Simulation summary

| Crystal | Symmetry | Case | Method | Remark | Result | lab value |
|---|---|---|---|---|---|---|
| ordered W0.5Mo0.5O3 | Pmn21 | - | LDA | doubtful: it includes the strain energy of another functional's geometry | formation energy from the elements -2.33 eV per atom | - |
| (11-20) ordered Zr0.5Ti0.5N surface | R-3m | t_film = 6.2 Å | LDA | - | nearest-neighbor distance averaged over all atoms 2.026 Å; separation of the film's two opposite outermost atomic planes 4.537 Å; minimum interatomic distance 1.940 Å | - |
| Mo2S3Te | Imm2 | Re substituting for Mo (next to 2 S and 4 Te), 1 in 8 | PBE+D3(BJ) | - | unit-cell parameter a 3.214 Å; lattice parameter b 25.33 Å; lattice parameter c 5.559 Å; ⟨dNN⟩ (dopant site, 6-fold coordination) 2.588 Å; volumetric strain based on volume per atom -1.089 % | - |
| (100) AlMnY surface | P4/nmm | t_film = 10.5 Å | r²SCAN | doubtful: it includes the strain energy of another functional's geometry | surface energy per unit area 1.41 J/m² | - |
| ordered In0.6Al0.4P | Cm | - | RPBE | - | calculated largest eigenvalue gap in the neighborhood of the Fermi level 1.229 eV; calculated occupied-unoccupied gap 1.229 eV | In0.6Al0.4P (alloy, P63mc): band gap = 2.23 eV (nanostructure, 300 K, photoluminescence) |
| ordered Mg0.5Cd0.5In2S4 | F-43m | - | r²SCAN | - | unit-cell parameter a 10.86 Å; crystallographic density Dx 4.418 g/cm3; nearest-neighbor distance averaged over all atoms 2.541 Å; average nearest-neighbor distance around In (CN = 6) 2.629 Å | - |
| villiaumite (NaF) | - | - | vdW-DF-cx | - | K0 41 GPa | bulk modulus = 46.48 GPa (NaCl structure, ultrasonic) |
| GeSn2S3Se3 | Cm | two-dimensional (2D) nanosheet, 1 layer thick | LDA | doubtful | VBM depth below vacuum 6.10 eV | - |
| SnZrBa2O6 | Fm-3m | nitrogen at the oxygen position, 1 out of 24 | MACE-MPA-0 (machine-learned potential) | - | substitutional energy 4.79 eV | - |
| As2S3 | P-1 | two-dimensional (2D) nanosheet, 1 layer thick | PBE+D3(BJ) | - | cleavage energy Ecl 0.32 J/m² | - |
| ZnSiN2 | R3m | (11-20) surface, 7.7 Å film | PBE | - | VBM depth below vacuum 5.52 eV | - |
| (110) zinc-blende GaP surface | - | t_film = 11.7 Å | PBE0@PBE | - | electron affinity (EA) 3.58 eV | electron affinity = 3.45 eV (single crystal, (110) face, cleaved surface, approximate preliminary value, photoemission) |
| (110) NiMnO2 surface | P4/mmm | t_film = 4.4 Å | LDA | not the ground state; doubtful | net spin moment 1.51 Bohr magnetons per atom | - |
| ordered K0.2Na0.8Cl | Immm | neutral chlorine-site vacancy (site 3 of 3), 30 atoms per supercell, pure elements as reference | PBEsol | - | defect formation enthalpy ΔHf 4.31 eV | - |
| (11-20) Nb2C surface | P-3m1 | t_film = 7.8 Å | PET-OMAD-S (machine-learned potential) | - | surface energy per unit area 3.05 J/m² | - |
| (010) GeSiN2O surface | Cc | t_film = 8.5 Å | LDA | - | VBM depth below vacuum 6.77 eV | - |
| Hf2InC MAX phase | P63/mmc | Si substituting for C, 1 in 8 | r²SCAN | - | substitutional energy 3.27 eV | - |
| Zn2MgO3 | Cm | neutral magnesium-site vacancy (site 1 of 2), 36 atoms per supercell, pure elements as reference | MACE-MPA-0+D3(BJ) (machine-learned potential) | - | defect formation enthalpy ΔHf 6.95 eV | - |
| Mo3SnTe8 | Pm | sheet, 1 layer | r2SCAN+rVV10 | doubtful | workfunction 4.75 eV | - |
| Hf4ZrS10 | C2/m | - | MACE-MPA-0+D3(BJ) (machine-learned potential) | - | K0 46 GPa | - |
| (0001) α-Ti surface | P63/mmc | t_film = 20.4 Å | optB88-vdW | - | average DOS within approximately ±0.2 eV of the Fermi level 1.258 states/eV per atom | - |
| Al2NP | R3m | (11-20) surface, 7.0 Å film | vdW-DF | - | electron affinity (EA) 3.84 eV | - |
| Al4GaInAs6 | C222 | - | GFN1-xTB (tight binding) | - | average volume per atom 22.6 Å³/atom | - |
| 1T-HfSe2 | P-3m1 | two-dimensional (2D) nanosheet, 5-layer-thick film | rev-vdW-DF2 | - | VBM depth below vacuum 5.67 eV | - |